First-principles data

RbCaClBr2 (space group Cmcm) / TASK / harmonic average of the effective mass of holes over crystal directions: 1.578 mₑ
intermetallic Sc4PtNi2Sn (space group #166) / DFT-PBEsol (remark: without LO-TO splitting) / highest Γ-point phonon frequency: 255 cm⁻¹
C5H8Te3 (space group #15), at a pressure of 2 GPa / HSE06+D3 / lattice parameter along the a axis: 11.21 Å / unit cell dimension b: 8.300 Å / c-axis lattice parameter: 9.317 Å / theoretical density: 3.562 g/cm3 / mean NN distance: 1.325 Å / shortest center-to-vertex distance in the Te coordination polyhedron: 2.008 Å
HfPt2P2 (hafnium platinum phosphide) (space group #164) / DFT (r2SCAN) / formation energy from the elements: -0.80 eV atom⁻¹
rhombohedral graphite (C) (space group R-3m), +1.5% uniaxial strain along [11-20] / optB88-vdW / E_strained − E_unstrained: 5.916 meV per atom / uniaxial normal stress (compression negative): 14.24 GPa
TaNb6WC4 (tantalum niobium tungsten carbide) (space group #156), at a pressure of 2 GPa / DFT (LDA) / calculated VBM–CBM gap: 0.00 eV
Pb2Se3 (lead selenide) (space group #15), lattice fixed to that of Pb2Te3 / DFT-PBEsol / effective mass of electrons: 0.19 mₑ
Al7NP3As3 (space group #160), lattice fixed to that of Ga7NP3As3 / hybrid DFT (HSE06) / calculated VBM–CBM gap: 0.88 eV
intermetallic PuOs2 (space group #227) / DFT (r2SCAN) (remark: doubtful) / V/N: 18.0 Å^3/atom [lab value: volume = 17.79 Å³/atom (diffraction)]
HgF (mercury fluoride) (space group #216) / r2SCAN+D4 / average DOS within approximately ±0.2 eV of the Fermi level: 0.388 states/eV per atom / average Fermi velocity: 6.276 10⁵ m/s
intermetallic TaW2Ag (space group #225) / r2SCAN+SOC / V/N: 16.6 Å^3/atom
In7GaP5As3 (space group P3m1) / PET-OMat-S+D3(BJ) (machine-learned potential) (remark: without LO-TO splitting) / highest Γ-point phonon frequency: 346 cm⁻¹
chalcopyrite ZnSiP2 / DFT (LDA) / calculated Eg (direct): 1.192 eV [lab value: smallest direct gap = 2.98 eV (chalcopyrite, A transition, pseudodirect material)]
AgCu2AsSe4 (space group #111) / DFT (r2SCAN) (remark: doubtful: it relaxed to a cell whose proportions differ from the given one's by over 8%) / V/N: 21.7 Å^3/atom
BaVI4 (barium vanadium iodide) (space group #10) / BEEF-vdW / magnetic moment: 0.50 μB per atom
Ge7Si (space group #115) / DFT-PBEsol / V/N: 22.6 Å^3/atom